fluorite-type SnO₂ (No. 225) by r²SCAN → volume 10.8 Å³ per atom; vs measured: SnO2 (P42/mnm): volume = 11.91 Å³/atom (diffraction)
C40 CrSi2 (P6222) by r²SCAN → volume 11.6 Å³ per atom; vs measured: volume = 12.02 Å³/atom (diffraction)
CaHfLi₂Sn₄ (No. 123) by PET-OMAD-S (machine-learned potential) → volume 21.7 Å³ per atom
SnCuO₂ (No. 99) by rVV10 → volume 16.1 Å³ per atom
Pb2SSe (P-4m2) by LDA → volume 35.1 Å³ per atom
Pt2IrAg (C2/m) by PW91 → volume 15.8 Å³ per atom
TaVN₂ (No. 44) by PET-OMAD-S (machine-learned potential) → volume 9.6 Å³ per atom
HfSiO₄ (No. 109), 15 GPa by r²SCAN → volume 9.6 Å³ per atom; vs measured: HfSiO4 (I41/amd) at ambient pressure: volume = 10.73 Å³/atom (diffraction)
HfZrSi2O8 (I-4m2) by PBE → volume 11.2 Å³ per atom
ordered Mg₀.₇₅Zn₀.₂₅O (No. 123) by r²SCAN → volume 9.4 Å³ per atom
LiNa2CuSe2 (P-6m2), -0.5% biaxial strain in the (0001) plane by PW91 → volume 20.7 Å³ per atom
Au₃CuSn₄ (No. 12), biaxially strained by -2% in the (001) plane by PBEsol → volume 21.1 Å³ per atom
ordered In₀.₃₇₅Ga₀.₆₂₅Te₀.₃₇₅Se₀.₆₂₅ (No. 156), biaxially strained by -1.5% in the (0001) plane by PBE+D3(BJ) → volume 27.6 Å³ per atom
C (No. 69), +1% [100] uniaxial strain by LDA → volume 8.5 Å³ per atom; vs measured: unstrained C (Fmmm): volume = 8.74 Å³/atom (diffraction)
GeSi₆ (No. 160), biaxially strained by +2% in the (0001) plane by GFN1-xTB (tight binding) → volume 22.9 Å³ per atom
Ruddlesden-Popper Sr₂TiO₄ by PBE → volume 14.1 Å³ per atom; vs measured: volume = 13.58 Å³/atom (diffraction)
double perovskite Ba₂YNbO₆, biaxially strained by -0.5% in the (111) plane by RPBE → volume 15.8 Å³ per atom; vs measured: unstrained Ba2YNbO6 (Fm-3m): volume = 14.99 Å³/atom (diffraction)
RbAu3BrICl2 (P4/mmm) by PET-OMat-S (machine-learned potential) (remark: doubtful: it relaxed to a cell whose proportions differ from the given one's by over 8%) → volume 31.7 Å³ per atom
ordered Cd₀.₅Zn₀.₅S₀.₅Se₀.₅ (No. 156), biaxially strained by -0.75% in the (0001) plane by r²SCAN → volume 23.8 Å³ per atom
WHfSe₂Te₂ (No. 187) by r²SCAN+D3(BJ) → volume 24.8 Å³ per atom
ErPt₅ (No. 191) by PBEsol → volume 17.7 Å³ per atom
Al2NP (P3m1), -1% biaxial strain in the (0001) plane by LDA → volume 14.4 Å³ per atom
CaCdCo₂Al₈ (No. 65) by MACE-MPA-0 (machine-learned potential) → volume 18.2 Å³ per atom
ordered Si₀.₅Sn₀.₅ (No. 156), biaxially strained by -1.5% in the (0001) plane by PBEsol → volume 26.2 Å³ per atom